First-principles data

Formula & Symmetry & System & lab value & Method & Remark & Atomic volume [Å³/atom] \\
\hline
rhombohedral Zn$_{5}$S$_{3}$Se$_{2}$ & R3m & -0.75% uniaxial strain along [0001] & - & PBEsol & - & 20.4 \\
ReFeRhGe & F-43m & - & - & HSE06 & doubtful & 13.7 \\
monoclinic Sr$_{2}$Ir & C2/m & - & - & HSE06 & - & 32.2 \\
tetragonal calcium zirconate (CaZrO$_{3}$) & P4/mbm & - & CaZrO3 (Pm-3m): volume 12.99 Å³/atom (diffraction) & rigid-ion Morse (force field) & - & 13.4 \\
InGa2Sc3N6 & Amm2 & +1% biaxial strain in the (001) plane & - & PET-MAD-S 1.6 (machine-learned potential) & - & 12.9 \\
orthorhombic Ca$_{3}$Cu$_{2}$O$_{5}$ & Immm & +1% biaxial strain in the (010) plane & - & PBEsol & - & 12.1 \\
orthorhombic Zr$_{3}$Ti$_{3}$Ta$_{2}$N$_{2}$ & Fmmm & - & - & HISS & - & 16.1 \\
Sc2IrZn & Fm-3m & - & - & LDA & - & 16.2 \\
LiICl2 & P63/mmc & - & - & MACE-MPA-0 (machine-learned potential) & - & 27.6 \\
rock salt yttrium nitride & - & -0.5% biaxial strain in the (111) plane & unstrained YN (Fm-3m): volume 14.50 Å³/atom (diffraction) & PBEsol & - & 14.2 \\
orthorhombic Pb$_{4}$GaTaO$_{8}$ & Cmmm & at 2 GPa & - & PBEsol & - & 14.0 \\
monoclinic Cs$_{3}$Au$_{2}$I & C2/m & C2/m order & - & HSE06 & - & 54.8 \\
tetragonal MgInAlTe$_{4}$ & I$\bar{4}$ & - & - & PBEsol & - & 32.7 \\
orthorhombic sodium dihydrogen phosphate (NaH$_{2}$PO$_{4}$) & Fdd2 & - & NaH2PO4 (P21/c): volume 11.51 Å³/atom (diffraction) & MACE-MPA-0 (machine-learned potential) & - & 10.8 \\
tetragonal CsKOsO$_{4}$ & I$\bar{4}$ & - & - & SOGGA11-X & - & 26.3 \\
TaCo4Cu & F-43m & - & - & SevenNet-l3i5 (machine-learned potential) & - & 12.2 \\
Sr3Al2O6 & I4/mmm & +2.4% biaxial strain in the (100) plane & - & r2SCAN & - & 13.2 \\
tetragonal Ta$_{2}$Co & I4/mcm & +0.8% uniaxial strain along [001] & unstrained Ta2Co (I4/mcm): volume 15.49 Å³/atom (diffraction) & EAM (force field) & - & 15.8 \\
tetragonal SiGa & I$\bar{4}$m2 & - & - & PBEsol & - & 16.8 \\
monoclinic Lu$_{2}$Si$_{2}$S$_{7}$ & C2/m & - & - & BLYP+D3 & - & 24.2 \\
Ti3Co7 & C2/m & at 5 GPa & - & PBEsol & - & 11.0 \\
PbLa$_3$N$_2$ & I4/mmm & - & - & PBEsol & - & 24.0 \\
tetragonal HfRu$_{6}$Sn & P4/mmm & - & - & PET-OMat-S (machine-learned potential) & - & 15.5 \\
tetragonal yttrium phosphate (YPO$_{4}$) & I4$_{1}$/amd & - & volume 11.90 Å³/atom (diffraction) & PBEsol & - & 10.2 \\
trigonal Ga$_{2}$Al$_{2}$NP$_{3}$ & P3m1 & +1.5% uniaxial strain along [0001] & - & r2SCAN & - & 17.9 \\
monoclinic C$_{3}$H$_{5}$AuClN & P2$_{1}$/m & at 8 GPa & - & r²SCAN+D3(BJ) & - & 9.1 \\
bismuthinite (bismuth sulfide) & Pnma & -1% uniaxial strain along [001] & unstrained Bi2S3 (Pnma): volume 25.36 Å³/atom (diffraction) & CHGNet 0.3.0+D3(BJ) (machine-learned potential) & - & 23.1 \\
orthorhombic PtPd$_{3}$Ni$_{2}$Si$_{3}$ & Amm2 & +0.75% biaxial strain in the (001) plane & - & r2SCAN & - & 13.3 \\
trigonal CuIn$_{3}$ & P3m1 & - & - & PBEsol & - & 21.7 \\
trigonal SnSi$_{2}$C$_{3}$ & P3m1 & - & - & r²SCAN+rVV10 & - & 12.8 \\
hexagonal Ru$_{6}$BSi$_{2}$ & P$\bar{6}$2m & - & - & HSE06 & - & 12.1 \\
monoclinic NaS$_{8}$ & Cm & at 1.5 GPa & - & r2SCAN & - & 23.1 \\